Simulation summary

When ZrTi₃O₈ (space group C2/m) is calculated with DFT (LDA), the cell parameter a is 9.191 Å, the cell parameter along the b axis is 6.012 Å, the lattice parameter c is 4.629 Å, the crystal density is 4.711 g/cm^3, the ⟨d_NN⟩ is 1.946 Å and the β (conventional cell) is 90.50 degrees.
As measured, Na3MnCPO7 (P21/m) has a = 8.986, b = 6.736, c = 5.16 Å (300 K, powder X-ray diffraction, on the paper's own axes). As measured, unstrained Na3MnCPO7 (sidorenkite, P21/m) has a density of 2.9 g/cm³. When sidorenkite (Na₃MnCPO₇) (+0.8% [010] uniaxial strain) is calculated with DFT-PBEsol, the cell parameter a is 5.139 Å, the cell parameter along the b axis is 6.791 Å, the lattice parameter c is 8.961 Å, the crystal density is 2.962 g/cm^3, the ⟨d_NN⟩ is 1.695 Å and the shortest Mn–neighbor distance in the first coordination shell is 2.068 Å.
Experiment gives unstrained GeO2 (rutile, P42/mnm) a density of 6.2777 g/cm³ (298 K, X-ray density). We ran DFT-r2SCAN on GeO2 (space group Pccn) (+3% biaxial strain in the (001) plane) and found that its cell parameter a is 5.121 Å, its cell parameter along the b axis is 9.036 Å, its lattice parameter c is 8.478 Å, its crystal density is 3.543 g/cm^3, its ⟨d_NN⟩ is 1.738 Å and its shortest Ge–neighbor distance in the first coordination shell is 1.726 Å.
We ran DFT-PBE on CsSbP₂ (space group Fd3̄m) and found that its cell parameter a is 11.50 Å, its crystal density is 2.766 g/cm^3 and its ⟨d_NN⟩ is 3.059 Å.
As measured, YNi (Pnma) has a = 7.12 Å (single crystal, single-crystal rotation and Weissenberg X-ray photographs, on the paper's own axes). We ran DFT-PBEsol on FeB-type YNi and found that its cell parameter a is 7.035 Å, its cell parameter along the b axis is 4.074 Å, its lattice parameter c is 5.392 Å, its crystal density is 6.345 g/cm^3, its ⟨d_NN⟩ is 2.658 Å and its shortest Y–neighbor distance in the first coordination shell is 2.833 Å.
When Ba₄Ti₃O₁₀ (space group Cmce) is calculated with DFT-PBEsol, the cell parameter a is 5.633 Å, the cell parameter along the b axis is 5.636 Å, the lattice parameter c is 29.07 Å, the crystal density is 6.139 g/cm^3, the ⟨d_NN⟩ is 2.137 Å and the shortest Ba–neighbor distance in the first coordination shell is 2.715 Å.
When In₃Ga₃P₄As₂ (space group Cm) is calculated with DFT-PBE, the cell parameter a is 13.65 Å, the cell parameter along the b axis is 4.112 Å, the lattice parameter c is 11.63 Å, the crystal density is 4.654 g/cm^3, the ⟨d_NN⟩ is 2.449 Å and the β (conventional cell) is 115.3 degrees.
We ran DFT-PBEsol on GaAl3N4 (space group P-43m) and found that its cell parameter a is 4.407 Å, its crystal density is 4.011 g/cm^3, its ⟨d_NN⟩ is 1.902 Å, its shortest N–neighbor distance in the first coordination shell is 1.895 Å and its longest N bond length in the first coordination shell is 1.948 Å.
We ran PBE+U on NaGdVO4 (space group Pbcm) and found that its cell parameter a is 12.11 Å, its cell parameter along the b axis is 5.504 Å and its lattice parameter c is 5.378 Å.
When SiO2 (P3121) is measured, a = 4.9, c = 5.397 Å (α-quartz, single crystal) and the density is 2.65 g/cm³ (α-quartz (low quartz)). When alpha-quartz SiO2 (space group P3121) is calculated with DFT-PBEsol, the cell parameter a is 4.958 Å, the lattice parameter c is 5.452 Å, the crystal density is 2.579 g/cm^3, the ⟨d_NN⟩ is 1.621 Å and the smallest separation between any silicon atom and another atom is 1.621 Å.
We ran DFT-r2SCAN on CaGa2C2 (space group P2/m) and found that its cell parameter a is 4.224 Å, its cell parameter along the b axis is 3.253 Å, its crystal density is 4.607 g/cm^3 and its β (conventional cell) is 105.9 degrees.
We ran DFT-PBEsol on TaIrAl₂ (space group I4̄m2) (-2.4% [110] uniaxial strain) and found that its cell parameter a is 3.821 Å, its lattice parameter c is 8.188 Å, its crystal density is 11.87 g/cm^3, its ⟨d_NN⟩ is 2.668 Å, its shortest Al–neighbor distance in the first coordination shell is 2.668 Å and its longest Al bond length in the first coordination shell is 2.800 Å.
We ran DFT-PBEsol on HfZrN2 (space group P4/mmm) (+1.6% biaxial strain in the (001) plane) and found that its cell parameter a is 3.250 Å, its lattice parameter c is 4.489 Å, its crystal density is 10.43 g/cm^3, its ⟨d_NN⟩ is 2.244 Å, its shortest N–neighbor distance in the first coordination shell is 2.244 Å and its longest N bond length in the first coordination shell is 2.298 Å.
We ran DFT-PBEsol on Cd2SeTe (space group P-4m2) and found that its cell parameter a is 4.456 Å, its lattice parameter c is 6.273 Å, its crystal density is 5.750 g/cm^3, its ⟨d_NN⟩ is 2.695 Å and its smallest separation between any cadmium atom and another atom is 2.664 Å.
As measured, unstrained KLi6BiO6 (R-3m) has a = 8.416, c = 7.294 Å (experiment). When KLi₆BiO₆ (space group R3̄m) (+1.5% [11̄00] uniaxial strain) is calculated with DFT-PBE, the cell parameter a is 8.601 Å, the lattice parameter c is 7.363 Å, the crystal density is 4.118 g/cm^3, the ⟨d_NN⟩ is 2.061 Å, the shortest O–neighbor distance in the first coordination shell is 1.964 Å and the longest O bond length in the first coordination shell is 2.170 Å.
We ran DFT-PBEsol on SnZnGe₂N₄ (space group Cm) and found that its cell parameter a is 8.969 Å, its cell parameter along the b axis is 5.595 Å, its lattice parameter c is 5.123 Å, its crystal density is 5.999 g/cm^3, its ⟨d_NN⟩ is 1.899 Å and its β (conventional cell) is 123.9 degrees.